Computed values

| Formula | Space group | System | Functional | Remark | Result | experimental value |
|---|---|---|---|---|---|---|
| Sc8OsV7O32 | C2 | - | r2SCAN meta-GGA | - | bulk modulus 162 GPa | - |
| Cu16Zn7CrSn8Se24S8 | P1 | - | r2SCAN meta-GGA | the magnetic order is undecided | largest atomic moment 3.32 μB; magnetisation 0.03 T; lead of parallel spins over the best other order 0.0 meV per magnetic atom | - |
| Sr2Si3 | P21/m | - | r2SCAN meta-GGA | - | volume 25.1 Å³/atom | - |
| beta-Al$_{3}$Dy | - | - | r2SCAN meta-GGA | - | density 5.31 g/cm³; energy above competing phases 8 meV/atom; states at Fermi level 0.27 per eV per atom | Al3Dy (phase not stated): density = 5.267 g/cm³ (X-ray density) |
| strontium nickel tungstate | I4/m | - | r²SCAN+U+rVV10 | - | formation energy -2.65 eV/atom | - |
| Fe-Co-Pt compound FeCoPt$_{2}$ | P4/mmm | neutral vacancy on the Co sublattice (V$_{Co}$), Co-rich limit | r2SCAN meta-GGA | - | formation energy 1.36 eV | - |
| Ag$_{2}$HgSSe$_{3}$Sn | Cm | - | a search for surface states (r²SCAN+rVV10) | a learned potential puts a cut that couldn't be used 0.07 J/m² lower; a narrow gap among heavy atoms, without spin-orbit coupling | theoretical semilocal surface band gap 0.03 eV | - |
| NdCu4Si2 | P42/mnm | - | r2SCAN meta-GGA | 4f moments left out | magnetic moment 0.00 μB/atom | - |
| Mg2GaPN4 | Pmn21 | - | r²SCAN+rVV10 | - | volume 10.9 Å³/atom | - |
| luzonite-type In$_{0.75}$Ga$_{0.25}$As | P-43m | (210)-oriented surface | r²SCAN+rVV10 | - | surface energy 0.92 J/m2 | - |
| SrGa$_{4}$O$_{7}$ (strontium gallium oxide) | C2/c | (001)-oriented surface | r2SCAN meta-GGA | - | surface energy 1.16 J/m2 | - |
| Cu2HgSnTe4 | I-42m | face: (0 0 1) | a learned potential, on slabs that it relaxed and DFT didn't | - | mean surface energy of the equilibrium shape, from slabs that a learned potential relaxed and DFT didn't 0.46 J/m²; share of the equilibrium shape on its main form of face, from slabs that a learned potential relaxed and DFT didn't 24 %; flatness of the equilibrium shape, from slabs that a learned potential relaxed and DFT didn't 1.21; elongation of the equilibrium shape, from slabs that a learned potential relaxed and DFT didn't 1; sphericity of the equilibrium shape, from slabs that a learned potential relaxed and DFT didn't 0.96; share of the equilibrium shape on {001}, from slabs that a learned potential relaxed and DFT didn't 20 % | - |
| BaSn$_{2}$S$_{5}$ (barium tin sulfide) | Pccn | - | r2SCAN meta-GGA | - | volume 26.0 Å³/atom | volume = 25.21 Å³/atom (293 K, diffraction) |
| ScInTe3 | R3m | - | r2SCAN meta-GGA | - | density 5.29 g/cm³; energy above competing phases 10 meV/atom; cohesive energy 3.58 eV/atom | - |
| CsCuO$_{2}$ (cesium copper oxide) | Cmcm | - | r2SCAN meta-GGA | - | volume 21.9 Å³/atom | volume = 21.59 Å³/atom (diffraction) |
| calcium metasilicate | P2$_{1}$/c | - | HSE06 hybrid DFT | - | theoretical least direct gap 6.82 eV | - |
| Zr-V-Al compound Zr$_{2}$VAl$_{3}$ | P6$_{3}$/mmc | - | r2SCAN meta-GGA | - | volume 17.9 Å³/atom | - |
| Ho$_{3}$GaO$_{6}$ (holmium gallium oxide) | Cmc2$_{1}$ | - | r²SCAN (on a learned potential's structures, which DFT didn't relax again where its forces were small, with any size correction from that potential's own relaxations) | - | migration barrier for interstitial H in all three directions 0.711 eV | - |
| Li$_{2}$FeGaO$_{4}$ (lithium iron gallium oxide) | P2/m | (111)-oriented surface | RPBE | on (111), C next to Ga, O to Fe | barrier to splitting gaseous CO2 in RPBE 2.796 eV; transition-state energy for splitting CO2 in RPBE 2.80 eV | - |
| Zr$_{3}$InN (zirconium indium nitride) | Cmcm | - | r2SCAN meta-GGA | - | formation energy -1.06 eV/atom | - |
| testibiopalladite (PdSbTe) | - | (100)-oriented surface | r2SCAN meta-GGA | - | adsorption energy of whole H2O in r2SCAN -0.20 eV | - |
| Co6Al19 | C2/m | - | revTPSS | - | formation energy -0.36 eV/atom | - |
| BaCuFSe | P4/nmm | gap: HSE06, wavelength: 589, thickness: 500 | r²SCAN with independent particles and HSE06's gap, where absorption reaches 1 per μm | - | photon energy at which absorption reaches 1 per μm 2.83 eV | - |
| PrCd$_{3}$P$_{3}$ (praseodymium cadmium phosphide) | P6$_{3}$/mmc | - | r2SCAN meta-GGA | - | formation energy -0.63 eV/atom | - |
| lutetium pyrogermanate | C2/m | N interstitial defect (N$_{i}$) | r2SCAN meta-GGA | with the framework broken | binding energy of one added N atom -3.64 eV | - |
| Ca$_{16}$O$_{32}$Si$_{7}$V | P1 | (001)-oriented surface | r2SCAN meta-GGA | - | surface energy 1.01 J/m2 | - |
| Ti24Ga8C16O | P-6m2 | no spin | r2SCAN meta-GGA | - | volume 12.3 Å³/atom | - |
| BBiHf$_{2}$ | P6$_{3}$/mmc | - | r²SCAN+rVV10 | - | formation energy -0.59 eV/atom | - |
| SrPbO$_{2}$ (strontium lead oxide) | P2$_{1}$/m | - | HSE06 hybrid DFT | - | theoretical least direct gap 3.32 eV; theoretical band gap with spin-orbit coupling 3.16 eV | - |
| Cd$_{5}$OS$_{4}$ | I-4m2 | - | HSE06 hybrid DFT | - | theoretical band gap 1.77 eV | - |
| Pd-Au compound Pd$_{4}$Au$_{5}$ | I4/mmm | - | r2SCAN meta-GGA | - | shear modulus 41 GPa; Young's modulus 113 GPa | - |
| SbSe$_{4}$Te | P2 | - | r²SCAN+rVV10 | - | shear modulus 12 GPa; Young's modulus 29 GPa | - |